First-principles data

Crystal	Symmetry	Case	Method	Remark	Highest phonon wavenumber at q = 0 (without LO–TO splitting) [cm⁻¹]	expt.
epsilon-iron monosilicide	P2₁3, no. 198	at 6 GPa	DFT-PBEsol	without LO-TO splitting	499	FeSi (cubic B20, P213) at ambient pressure: highest zone-centre phonon = 454 cm⁻¹ (single crystal, 4 K, far-infrared reflectivity)
AlInScN₃	P3m1, no. 156	-	SevenNet-0 (machine-learned potential)	without LO-TO splitting	606	-